Within PET-MAD-S 1.6+D3(BJ) (machine-learned potential), InGa5P3Sb3 (P3m1) (remark: without LO-TO splitting) is found to have a highest optical phonon frequency at Γ of 367 cm-1.
SrHg3Ga (I4mm) (+0.75% uniaxial strain along [100]) was studied in HSE06, where its average DOS within approximately ±0.2 eV of the Fermi level equals 0.377 states/eV per atom, its E_strained − E_unstrained equals 0.328 meV/atom and its uniaxial stress (+ tensile, − compressive) equals 0.464 GPa.
Within Hartree-Fock+SOC, trititanium tetranitride (Pnma) (remark: doubtful: the cell isn't fully relaxed) is found to have a calculated lowest direct bandgap of 7.935 eV.
Within PBEsol, Ga4PAsSb2 (P-4m2) (remark: without LO-TO splitting) is found to have a highest optical phonon frequency at Γ of 321 cm-1.
Within PBEsol, ScBC (P63/mmc) is found to have a ρλ along the c-axis of 17.02 10⁻¹⁶ Ω m².
CsKAg2O4 (C2) was studied in MS2, where its mean atomic volume equals 22.9 Å3/atom.
Within r²SCAN+rVV10, NaInSe2 (P-3m1) (-3% biaxial strain in the (0001) plane) is found to have a mean atomic volume of 22.7 Å3/atom. As measured, unstrained NaInSe2 (R-3m) has a volume of 23.79 Å³/atom (diffraction).
Within PET-OMat-S (machine-learned potential), CaYPt2 (P4/mmm) is found to have a bulk modulus B_0 of 77 GPa.
Within LDA, ZnGa2SnAs4 (I-42m) (remark: doubtful: it includes the strain energy of another functional's geometry) is found to have a ΔE_f of -0.21 eV/atom.
Within PBEsol, HfRuRhGa (F-43m) (+4.5% biaxial strain in the (001) plane) is found to have a lowest zone-centre optic mode frequency (negative when imaginary) of 141.8 cm-1.
rock-salt TiN (Fm-3m) (+1.2% biaxial strain in the (111) plane) was studied in r²SCAN, where its phonon-limited basal-plane resistivity at room temperature equals 18.54 μΩ·cm, its phonon-limited electrical resistivity ρ_c at room temperature equals 17.73 μΩ·cm, its electron-phonon coupling strength λ equals 0.795 and its 300 K electron mean free path equals 3.464 nm. In the lab, unstrained TiN (Fm-3m) shows a resistivity of 22 μΩ cm (298 K). In the lab, unstrained TiN (rock-salt, Fm-3m) shows a resistivity of 25 μΩ cm.
Within optPBE-vdW, GeSi3 (P-4m2) (-0.75% biaxial strain in the (001) plane) is found to have a mean atomic volume of 21.1 Å3/atom.
Ta4Nb3 (P6/mmm) (-2.4% biaxial strain in the (0001) plane) was studied in MACE-MPA-0 (machine-learned potential) (remark: without LO-TO splitting), where its highest optical phonon frequency at Γ equals 345 cm-1.
Within PBEsol, NaIrS2 (P63/mmc) is found to have a bulk modulus B_0 of 77 GPa.
Within TM, ScAlF6 (Fm-3m) is found to have a mean atomic volume of 14.0 Å3/atom.
HfAg5 (P4/mmm) was studied in HSE06 (remark: without LO-TO splitting), where its highest optical phonon frequency at Γ equals 155 cm-1.
Within HSE06+D3(BJ), VNO2F6 (Cmmm) (at 2 GPa) (remark: without LO-TO splitting) is found to have a highest optical phonon frequency at Γ of 2533 cm-1.
Within PBEsol, Cu2In (Fd-3m) (remark: doubtful: the average over energy may be far from the value at the Fermi level itself, and can even change the other way) is found to have an average DOS within approximately ±0.2 eV of the Fermi level of 0.234 states/eV per atom.
Ag4NiAu (P4/mmm) was studied in LDA, where its mean atomic volume equals 15.1 Å3/atom.
Ba2SrPbTe2S2 (P2/m) was studied in PBEsol, where its Debye temperature (elastic) equals 208.7 K.
TiAu4Ag (C2/m) was studied in r²SCAN, where its lowest zone-centre optic mode frequency (negative when imaginary) equals 22.96 cm-1.
Within LDA, calcium monosulfide (P63/mmc) (-1% uniaxial strain along [11-20]) is found to have a calculated band gap E_g of 2.32 eV. As measured, unstrained CaS (Fm-3m) has a band gap of 4.5 eV.
Within mTASK, Hg2Al3GaSe4 (Cm) (remark: doubtful) is found to have a harmonic mean of the directional hole effective masses of 1.526 m_e.
Within PBEsol+SOC, CaCd5 (P6/mmm) (on the lattice of CaAu5) is found to have an average DOS within approximately ±0.2 eV of the Fermi level of 0.318 states/eV per atom.